Calculated properties

| compound | space group | system | experiment | theory | remark | result |
|---|---|---|---|---|---|---|
| trigonal Zr4TiNbN6 | P3m1 | O on the N site (O_N) (site 2 of 6), on 1 of 24 sublattice sites | - | r²SCAN | doubtful: the cells may differ in a second way, such as a distortion that only some of them made, so their differences needn't come from the stated change | c lattice constant 15.63 Å |
| TaP | I41md | Zr substituting for Ta, 1 in 18 | - | r²SCAN | doubtful: the k-mesh, or the interpolation on it, may be too coarse | c lattice constant 11.45 Å |
| α-vanadium pentoxide | Pmmn | - | a = 3.545, b = 11.498, c = 4.345 Å (diffraction, on the paper's own axes) | r²SCAN | doubtful | c lattice constant 4.373 Å |
| Ga2Se2Te | I41md | Ge substituting for Se, 1 in 16 | - | r²SCAN | - | c lattice constant 10.99 Å; ⟨d⟩ from the doped site to its 3 NNs 2.405 Å; lattice volume change on a per-atom basis 1.918 % |
| rhombohedral TlO3Cl | R3m | - | a = 6.092, c = 8.093 Å (R3m) | r²SCAN | doubtful | c lattice constant 8.098 Å |
| rhombohedral potassium iodate | R3c | Ba on the K site (Ba_K), on 1 of 8 sublattice sites | - | PBEsol | doubtful | c lattice constant 15.45 Å |
| tetragonal K2CdTiO4 | I-4 | - | - | r²SCAN | doubtful: two programs disagree under PBEsol | c lattice constant 7.955 Å |
| tetragonal strontium orthostannate | P4_2/ncm | Ta on the Sn site (Ta_Sn), on 1 of 4 sublattice sites | - | r²SCAN | doubtful | c lattice constant 12.54 Å; lattice volume change on a per-atom basis 1.301 % |
| melanothallite (Cu2OCl2) | - | - | a = 7.462, b = 9.603, c = 9.699 Å (diffraction, on the paper's own axes) | r²SCAN | - | c lattice constant 9.793 Å |
| t-zirconia | - | Mn on the Zr site (Mn_Zr), on 1 of 8 sublattice sites | - | PBEsol | - | c lattice constant 5.182 Å; ⟨d⟩ from the doped site to its 4 NNs 1.885 Å; lattice volume change on a per-atom basis -1.077 % |
| trigonal tellurium | P3_121 | substitutional Ca (Ca_Te), 11.1% Ca doping | - | r²SCAN | - | c lattice constant 5.774 Å; ⟨d⟩ from the doped site to its 2 NNs 3.165 Å; lattice volume change on a per-atom basis -2.360 % |
| tetragonal MoIrRh3Ni3 | P-4m2 | - | - | r²SCAN | - | c lattice constant 7.526 Å; ρ 12.49 g/cc; mean nearest-neighbour (NN) spacing 2.612 Å; average distance between Mo and its 12 nearest neighbours 2.638 Å |
| tetragonal Li2HOCl | P4mm | - | - | r2SCAN+D3(BJ) | doubtful | c lattice constant 3.691 Å |
| SnSiS2Te2 | P21 | - | - | r2SCAN+D3(BJ) | doubtful: two programs disagree under rev-vdW-DF2 | c lattice constant 7.424 Å |
| tetragonal Ca2HFBr2 | P-4m2 | - | - | r2SCAN+D3(BJ) | doubtful | c lattice constant 7.954 Å |
| trigonal CaMg8Y3 | P3m1 | Ti on the Y site (Ti_Y) (next to 3 Ca, 12 Mg and 1 Y), on 1 of 9 sublattice sites | - | r²SCAN | - | c lattice constant 9.852 Å |
| SrZnC2O6 | R-3 | Se substituting for O, 1 in 24 | - | HSE06 | - | c lattice constant 17.18 Å; avg. dopant–NN distance 1.877 Å; lattice volume change on a per-atom basis 4.930 % |
| orthorhombic KSn2I5 | Fmmm | - | - | r²SCAN | - | c lattice constant 15.85 Å |
| tetragonal silicon disulfide | - | Li on the Si site (Li_Si), on 1 of 8 sublattice sites | - | r²SCAN | - | c lattice constant 9.129 Å; ⟨d⟩ from the doped site to its 4 NNs 2.529 Å; lattice volume change on a per-atom basis 0.473 % |
| tetragonal In2BSb3 | I-4m2 | S on the Sb site (S_Sb) (next to 2 B), on 1 of 15 sublattice sites | - | r²SCAN | - | c lattice constant 18.75 Å; lattice volume change on a per-atom basis -0.077 % |
| tetragonal LaNiN | P4_2/mmc | Pd on the Ni site (Pd_Ni), 25% Pd doping | - | r²SCAN | - | c lattice constant 7.172 Å; ⟨d⟩ from the doped site to its 2 NNs 2.043 Å; lattice volume change on a per-atom basis 2.835 % |
| orthorhombic La2Pd4Ga3Al | C222 | - | - | r²SCAN | - | c lattice constant 10.06 Å |
| Sr4Ti3O10 | I4/mmm | Br substituting for O (site 1 of 4), 5% Br | - | r²SCAN | - | c lattice constant 28.20 Å; ⟨d⟩ from the doped site to its 2 NNs 2.415 Å; lattice volume change on a per-atom basis 5.578 % |
| hexagonal Bi2Si3O9 | P6_3/m | Rh on the Si site (Rh_Si), on 1 of 6 sublattice sites | - | HSE06 | - | c lattice constant 9.737 Å; lattice volume change on a per-atom basis -0.305 % |
| tetragonal PtAlO4 | I4_1md | S on the O site (S_O) (next to 2 Al and 1 Pt), on 1 of 16 sublattice sites | - | r²SCAN | - | c lattice constant 6.044 Å; ⟨d⟩ from the doped site to its 3 NNs 2.205 Å; lattice volume change on a per-atom basis 4.751 % |
| alpha-quartz silica | - | Li on the Si site (Li_Si), 16.7% Li doping | - | r²SCAN | doubtful: the cells may differ in a second way, such as a distortion that only some of them made, so their differences needn't come from the stated change | c lattice constant 5.951 Å; ⟨d⟩ from the doped site to its 4 NNs 1.924 Å; lattice volume change on a per-atom basis 9.421 % |
| orthorhombic K2LiP | Cmcm | - | - | PBEsol | doubtful | c lattice constant 10.85 Å |
| rhombohedral FrRb2Ag3As2 | R-3m | Si on the As site (Si_As), on 1 of 8 sublattice sites | - | r²SCAN | doubtful | c lattice constant 22.10 Å |
| rhombohedral Ga3AlAs3Sb | R3m | Se on the As site (Se_As) (site 2 of 3), on 1 of 12 sublattice sites | - | r²SCAN | doubtful: two programs disagree under PBEsol | c lattice constant 40.11 Å |
| tetragonal lead diselenide | I4/mcm | Au on the Pb site (Au_Pb), on 1 of 8 sublattice sites | - | PBEsol | - | c lattice constant 7.781 Å; ⟨d⟩ from the doped site to its 8 NNs 3.076 Å; lattice volume change on a per-atom basis -1.433 % |
| tetragonal Na2HgSe2 | I4/mmm | Pb on the Na site (Pb_Na), on 1 of 10 sublattice sites | - | r²SCAN | doubtful: two programs disagree under PBEsol | c lattice constant 16.32 Å |
| tetragonal TiPdSi2 | P4/mmm | Ga on the Pd site (Ga_Pd), 12.5% Ga doping | - | PBEsol | - | c lattice constant 3.546 Å; ⟨d⟩ from the doped site to its 12 NNs 2.728 Å; lattice volume change on a per-atom basis 0.603 % |